Simulation summary

When YSeF in #187 is calculated with r2SCAN, the atomic volume is 18 Å³/atom. When YSeF (Pnma) is measured, the volume is 21.28 Å³/atom (diffraction).